With Stillinger-Weber (force field), we obtain for ordered HgSe<sub>0.75</sub>Te<sub>0.25</sub> (space group Pmm2) an atomic volume of 29.5 A^3/atom.

With DFT (LDA), we obtain for Cs<sub>2</sub>KInBr<sub>4</sub> (space group P2/m) an atomic volume of 37.7 A^3/atom.

With OFR2, we obtain for Mn<sub>2</sub>CoGa (space group F-43m) (remark: doubtful: the run may have ended in a false, metastable or unconverged electronic or spin state) an atomic volume of 12.4 A^3/atom.

With DFT-r2SCAN, we obtain for GaSb (space group R-3m) (-1% uniaxial strain along [0001]) an atomic volume of 28.9 A^3/atom.

With DFT-r2SCAN, we obtain for In<sub>2</sub>Sc<sub>3</sub>P<sub>5</sub> (space group C2/m) an atomic volume of 19.8 A^3/atom.

Calculations on GaIn<sub>2</sub>BAs<sub>4</sub> (space group P3m1) with DFT-PBEsol yield an atomic volume of 23.0 A^3/atom.

Measurements on unstrained BaZnBO3F (P-6) find a volume of 13.59 Å³/atom (diffraction). Calculations on BaZnBO<sub>3</sub>F (space group P-6) (+3% biaxial strain in the (11-20) plane) with DFT-PBEsol yield an atomic volume of 13.9 A^3/atom.

With DFT-PBEsol, we obtain for In<sub>2</sub>AlGaS<sub>4</sub> (space group Cm) (+1% biaxial strain in the (010) plane) an atomic volume of 23.4 A^3/atom.

With DFT-PBEsol, we obtain for AlInGa₄P₂Sb₄ (space group Cm) an atomic volume of 26.7 A^3/atom.

With DFT-r2SCAN, we obtain for chalcopyrite ZnSnP2 (space group I-42d) (+1.6% uniaxial strain along [001]) an atomic volume of 22.7 A^3/atom.

With DFT-HSE06, we obtain for ordered In<sub>0.5</sub>Al<sub>1.5</sub>Ru (space group P4/mmm) an atomic volume of 15.0 A^3/atom.

Calculations on Ta2V3Al (space group R-3m) with DFT-PBEsol yield an atomic volume of 14.8 A^3/atom.

As measured, TeO3 (R-3c) has a volume of 11.35 Å³/atom (diffraction). Calculations on TeO<sub>3</sub> (space group P6<sub>3</sub>22) with PET-OMat-S (machine-learned potential) yield an atomic volume of 11.5 A^3/atom.

With DFT-PBEsol, we obtain for NaCa<sub>2</sub>SbO (space group P4/mmm) an atomic volume of 20.7 A^3/atom.

With DFT-PBEsol, we obtain for MoNi<sub>2</sub>Cu (space group P4/mmm) an atomic volume of 11.8 A^3/atom.

Calculations on SnB<sub>2</sub>TiO<sub>6</sub> (space group R-3) with r²SCAN+rVV10 yield an atomic volume of 11.0 A^3/atom.

With DFT-r2SCAN, we obtain for ordered In<sub>0.5</sub>Ga<sub>0.5</sub>N (space group I-42d) (+1% biaxial strain in the (001) plane) an atomic volume of 13.5 A^3/atom.

With DFT-PBEsol, we obtain for Ba2SrGa2O6 (space group C2/m) an atomic volume of 17.0 A^3/atom.

With PBEsol+D3(BJ), we obtain for Ba<sub>2</sub>MgInZn<sub>2</sub>Ga<sub>4</sub> (space group C222) an atomic volume of 21.9 A^3/atom.

Calculations on TiVC (space group P4/nmm) with MACE-MPA-0 (machine-learned potential) yield an atomic volume of 11.5 A^3/atom.

Calculations on Hf<sub>2</sub>VAu (space group P4/mmm) with TPSS yield an atomic volume of 18.2 A^3/atom.

With rVV10, we obtain for InCl<sub>3</sub> (space group R-3) (at 3 GPa) an atomic volume of 23.8 A^3/atom.

Calculations on AgPN<sub>2</sub> (space group I-42d) (at 16 GPa) with DFT-PBEsol yield an atomic volume of 10.2 A^3/atom.

With CHGNet 0.3.0 (machine-learned potential), we obtain for CdHgS2 (space group P-4m2) an atomic volume of 26.6 A^3/atom.

With DFT-r2SCAN, we obtain for LaSeF (space group P6<sub>3</sub>mc) an atomic volume of 24.8 A^3/atom.

Calculations on BiSeBr (space group P6<sub>3</sub>mc) with vdW-DF3-opt1 yield an atomic volume of 30.9 A^3/atom.

With DFT-PBEsol, we obtain for CaCdOSe (space group P6<sub>3</sub>mc) an atomic volume of 20.5 A^3/atom.

Calculations on Co<sub>2</sub>RuSi<sub>2</sub> (space group Fmmm) with r²SCAN+rVV10 yield an atomic volume of 12.0 A^3/atom.

Calculations on Ti<sub>4</sub>AuGaC<sub>2</sub> (space group P-6m2) with DFT-PBEsol yield an atomic volume of 13.4 A^3/atom.

When unstrained PbS (Fm-3m) is measured, the volume is 26.15 Å³/atom (diffraction). With DFT-r2SCAN, we obtain for galena (PbS) (space group Fm-3m) (+1% biaxial strain in the (111) plane) an atomic volume of 26.9 A^3/atom.

With HSEsol, we obtain for KGaSiSeS3 (space group P1) an atomic volume of 26.4 A^3/atom.

Measurements on unstrained ReB2 (P63/mmc) find a volume of 9.08 Å³/atom (diffraction). With DFT-PBEsol, we obtain for ReB<sub>2</sub> (space group R-3m) (+0.8% biaxial strain in the (10-10) plane) an atomic volume of 8.9 A^3/atom.